Simulation summary

SnH4 (Fd-3m)
functional: rev-vdW-DF2
volume: 11.5 Å³/atom

LaPt4B (No. 191)
functional: r2SCAN meta-GGA
volume: 16.7 Å³/atom

ThIBr (No. 194)
functional: r2SCAN+rVV10
magnetization M: 0.00 Bohr magnetons per atom

K2HgAs2 (No. 60)
functional: r2SCAN meta-GGA
density: 3.87 g cm⁻³
energy above the convex hull of competing phases: 103 meV per atom
cohesive energy Ec: 1.99 eV atom⁻¹

copper molybdate-III
functional: HSE06 hybrid DFT
calculated minimum vertical gap between the valence and conduction bands: 3.37 eV

Y2CoN3 (No. 71)
functional: r2SCAN meta-GGA
formation enthalpy: -1.26 eV atom⁻¹

Ca2Pt3O8 (No. 166)
functional: HSE06 hybrid DFT
formation enthalpy: -1.41 eV atom⁻¹

thiospinel MnSc2S4
functional: r2SCAN meta-GGA
magnetization M: 0.00 Bohr magnetons per atom

Fe7TiO12 (No. 166)
functional: r2SCAN+U
remark: the magnetic order is undecided
magnetization M: 0.50 Bohr magnetons per atom

platinum trifluoride (No. 148)
functional: GGA-PBE
formation enthalpy: -1.11 eV atom⁻¹

delafossite cuprous aluminate (No. 166)
functional: GGA-PBE
calculated minimum vertical gap between the valence and conduction bands: 2.61 eV

CuZnBS3 (No. 20)
functional: r2SCAN meta-GGA
formation enthalpy: -0.59 eV atom⁻¹

potassium hexafluorophosphate (No. 166)
functional: GGA-PBE
volume: 14.6 Å³/atom
lab value: KPF6 (Pa-3): volume = 14.32 Å³/atom (diffraction)

Cs2PbMnF6 (No. 166)
functional: r2SCAN+U
volume: 19.1 Å³/atom

cubic Heusler LuPt2In
functional: GGA-PBE
bulk modulus K: 130 GPa

BiAuSeCl2 (No. 63)
functional: r2SCAN+D3
formation enthalpy: -0.67 eV atom⁻¹

NaLi2AlF6 (No. 142)
functional: HSE06 hybrid DFT
calculated minimum vertical gap between the valence and conduction bands: 9.90 eV

ZnIBr (No. 122)
functional: r2SCAN meta-GGA
density: 2.32 g cm⁻³
energy above the convex hull of competing phases: 18 meV per atom
cohesive energy Ec: 2.21 eV atom⁻¹

Co3Ru (No. 194)
functional: r2SCAN meta-GGA
volume: 11.6 Å³/atom

β-tin germanium
functional: GGA-PBEsol
density: 6.57 g cm⁻³
N(EF): 0.38 per eV per atom
lab value: Ge (diamond, Fd-3m): density = 5.32 g/cm³ (298 K)

κ-Hf9Mo4B
functional: r2SCAN meta-GGA
negative of the reaction energy for F2 uptake: 10.17 eV per molecule
gravimetric F2 uptake in the first step: 24.7 %

MnRhSb (P4/nmm)
functional: GGA-PBE
magnetization M: 1.22 Bohr magnetons per atom
lab value: MnRhSb (C1_b half-Heusler, F-43m): saturation moment per atom = 1.21 μB

Li2PSe3 (P-31m)
functional: GGA-PBE
formation enthalpy: -0.73 eV atom⁻¹

CaMg5N4 (P-3m1)
functional: HSE06, on the structure from r2SCAN, of the electrons alone, at long wavelengths
index of refraction calculated with HSE06: 2.220
birefringence Δn calculated with HSE06: 0.113